formula, space group, case, theory, remark, result, lab value
monoclinic Ba2 Ca1 Nb1 Se6, #12, -, r2SCAN, -, V/N 29.2 Å3/atom, -
rhombohedral AgAlS2 (silver thioaluminate), #166, -, r2SCAN, -, V/N 19.6 Å3/atom, AgAlS2 (P3m1): volume 18.14 Å³/atom (diffraction)
monoclinic Cd1 Cu2 O3 Se1 Si1, #8, -, PBEsol, -, V/N 13.7 Å3/atom, -
rhombohedral Ge2 Pb3 Se2 Te3, #160, -, BLYP, doubtful: it includes the strain energy of another functional's geometry, formation energy per atom -0.36 eV atom⁻¹, -
trigonal Cd1 Mg1 S2, #156, -, AM05, -, ΔE (vs. P-4m2 phase) -3.68 meV atom⁻¹, -
tetragonal S4 V1 Y1, #141, -, LDA, -, formation energy per atom -1.38 eV atom⁻¹, -
L12 Pd3Sn, Pm-3m, -0.75% biaxial strain in the (111) plane, LDA, -, strain-induced change in total energy 1.794 meV atom⁻¹; average in-plane stress (tensile positive) -2.589 GPa, -
orthorhombic N1 Si1 Ti1 W1, #25, -, HSE06, -, calculated bandgap 0.00 eV, -
monoclinic Al2 As5 In4 N1, #6, on the lattice of In4Al2NP5, MACE-MPA-0 (machine-learned potential), without LO-TO splitting, highest-frequency Γ mode without LO–TO splitting 508 cm-1, -
trigonal S3 Se5 W4, #156, -2.4% biaxial strain in the (0001) plane, GFN1-xTB (tight binding), doubtful: it relaxed to a cell whose proportions differ from the given one's by over 8%, strain-induced change in total energy 14.67 meV atom⁻¹; average in-plane stress (tensile positive) -5.665 GPa, -
triclinic Br1 I1 Nb1 O1, #1, -, rVV10, -, formation energy per atom -1.74 eV atom⁻¹, -
trigonal Nb1 P2 Sb2 Ti3, #156, -, MS-B86bl, -, calculated bandgap 0.00 eV, -
InAl2NAs2, Cm, at 8 GPa, r2SCAN+SOC, -, V/N 17.9 Å3/atom, -
rhombohedral Bi2Te3 (dibismuth tritelluride), #160, -, r2SCAN+D3(BJ), -, calculated bandgap 0.59 eV, "Bi2Te3 (Sb2Te3 type): band gap 0.13 eV (single crystal, 290 K, indirect, nearly intrinsic crystal, optical transmission)"
tetragonal Cu1 Pd2 Zr1, #139, on the lattice of ZrPd2Au, PBEsol, -, average DOS within approximately ±0.2 eV of the Fermi level 0.411 states/eV per atom; ⟨v_F⟩ 4.979 10⁵ m/s; directionally averaged bare plasma frequency 4.372 eV; ab-plane unscreened plasma frequency 4.448 eV; ω_p ∥ c 4.215 eV; ρ_0λ averaged over transport directions 14.39 10⁻¹⁶ Ω m², -
Cs2Li2Cd2Te3Se, C2, -, DD-RSH-CAM, -, calculated minimum direct energy gap 2.941 eV, -